Simulation summary

Sr5Ag2In (Fmmm), neutral Sr vacancy (4-fold site), 32-atom cell; r2SCAN; density of states within about 0.4 eV of the Fermi level 0.704 states/eV per atom
Mg2ZnCdS3Se (Amm2); MACE-MPA-0 (machine-learned potential); bulk modulus 53 GPa
YZn2Ga2 (P4/nmm), neutral gallium on the zinc site (Ga_Zn) (4-fold site), pure-element reservoirs, 30-atom supercell; PET-MAD-S 1.6 (machine-learned potential); formation energy 0.08 eV
SnReS4 (Cm); rVV10 (remark: doubtful: the cells may differ in a second way, such as a distortion that only some of them made, so their differences needn't come from the stated change); volume 20.9 Å³/atom
ScHf2NbO8 (C2), fluorine replacing oxygen (F_O) (4-fold site), 1/16 substitution; HSE06 (remark: doubtful: the result may have an error that comes from the set-up or the analysis); largest spin moment on one atom 0.557 μB
Y6VO12 (R-3), neutral vacant oxygen site (Va_O) (next to 1 V), pure-element reservoirs, 38-atom supercell; PBEsol; formation energy -0.62 eV
chalcopyrite CuBS2, lead replacing copper (Pb_Cu), doped with 10% lead; MGGAC; calculated widest gap near the Fermi level 1.552 eV; calculated gap between filled and empty levels 0.000 eV [experiment: CuBS2 (I-42d): optical gap 3.61 eV (at an unstated temperature, by diffuse reflectance, on a powder)]
Sn5S8Se2 (P-3m1), bromine replacing sulfur (Br_S) (site 3 of 4), 1/24 substitution; rVV10 (remark: doubtful); calculated widest gap near the Fermi level 0.478 eV [experiment: undoped SnS1.6Se0.4 (alloy, P-3m1): optical gap 1.9 eV (300 K, piezoreflectance)]